crystal & symmetry & system & theory & result & experimental value \\
\hline
Bi2OS2 & Cmc21 & neutral S-site vacancy (VS) (9-fold site), 30-atom cell & r2SCAN & calculated widest gap near the Fermi level 0.718 eV; calculated gap between filled and empty levels 0.718 eV & Bi2OS2 (P4/nmm): optical gap = 0.99 eV (from a Tauc plot that assumes a direct transition, at an unstated temperature, by diffuse reflectance, on a powder) \\
TaRu3 & C2/m & neutral Ta vacancy, 32-atom cell & HSE06 & density of states within about 0.4 eV of the Fermi level 0.853 states/eV per atom & - \\
Ta4Rh5 & - & slab model of the (100) surface, about 8 Å thick ({110} on the underlying cubic axes), with Co for the outermost Rh & PBEsol & density of states within about 0.2 eV of the Fermi level 0.937 states/eV per atom; spin polarisation near the Fermi level 0.39 % & - \\
Mg2Sn2P3As & C2 & Si incorporated on the P sublattice (SiP) (site 1 of 2), 1 in 12 & BEEF-vdW & net spin moment of the cell 0.999 μB; largest spin moment on one atom 0.202 μB & - \\